Ca<sub>2</sub>Hf<sub>3</sub>S<sub>8</sub> (C2/m) | r²SCAN (remark: without LO-TO splitting) | highest phonon wavenumber at q = 0 (without LO–TO splitting) 361 cm-1
Co<sub>2</sub>GeO<sub>3</sub> (P-1) | r²SCAN+U (remark: without LO-TO splitting) | highest phonon wavenumber at q = 0 (without LO–TO splitting) 664 cm-1
CaNiRuO<sub>6</sub> (C2) | r²SCAN+U (remark: without LO-TO splitting) | highest phonon wavenumber at q = 0 (without LO–TO splitting) 710 cm-1
BaAgAuTe<sub>2</sub> (Cmme) | r²SCAN+rVV10 (remark: has imaginary modes; without LO-TO splitting) | highest phonon wavenumber at q = 0 (without LO–TO splitting) 195 cm-1
Rb2SrP2O6 (C2/m) | r²SCAN (remark: without LO-TO splitting) | highest phonon wavenumber at q = 0 (without LO–TO splitting) 1072 cm-1
YAg<sub>2</sub>CuF<sub>8</sub> (P-1) | r²SCAN (remark: has imaginary modes; without LO-TO splitting) | highest phonon wavenumber at q = 0 (without LO–TO splitting) 510 cm-1
antiperovskite Sr<sub>3</sub>SnO (Pm-3m) | r²SCAN+rVV10 (remark: without LO-TO splitting) | highest phonon wavenumber at q = 0 (without LO–TO splitting) 259 cm-1
Y<sub>3</sub>MgO (Pm-3m) | r²SCAN (remark: without LO-TO splitting) | highest phonon wavenumber at q = 0 (without LO–TO splitting) 355 cm-1
monoclinic gallium(III) sulfide | r²SCAN (remark: without LO-TO splitting) | highest phonon wavenumber at q = 0 (without LO–TO splitting) 405 cm-1; vs experiment: highest zone-centre phonon 407 cm⁻¹ (powder, Raman scattering)
Na<sub>3</sub>GeTe<sub>3</sub> (P2<sub>1</sub>/c) | r²SCAN+rVV10 (remark: without LO-TO splitting) | highest phonon wavenumber at q = 0 (without LO–TO splitting) 273 cm-1
Ba<sub>2</sub>Ti<sub>11</sub>O<sub>24</sub> (P1) | r²SCAN (remark: without LO-TO splitting) | highest phonon wavenumber at q = 0 (without LO–TO splitting) 840 cm-1
C<sub>2</sub>H<sub>8</sub>Br<sub>3</sub>CuNO (P-1) | r²SCAN+rVV10 (remark: without LO-TO splitting) | highest phonon wavenumber at q = 0 (without LO–TO splitting) 3514 cm-1
calcium nitride fluoride (Fd-3m) | r²SCAN (remark: without LO-TO splitting) | highest phonon wavenumber at q = 0 (without LO–TO splitting) 540 cm-1
La<sub>2</sub>SeS<sub>2</sub> (Immm) | r²SCAN+rVV10 (remark: without LO-TO splitting) | highest phonon wavenumber at q = 0 (without LO–TO splitting) 268 cm-1
CaVP<sub>2</sub>O<sub>7</sub> (P-1) | r²SCAN+U (remark: without LO-TO splitting) | highest phonon wavenumber at q = 0 (without LO–TO splitting) 1179 cm-1
V3Co20B6 (Fm-3m) | r²SCAN (remark: without LO-TO splitting) | highest phonon wavenumber at q = 0 (without LO–TO splitting) 592 cm-1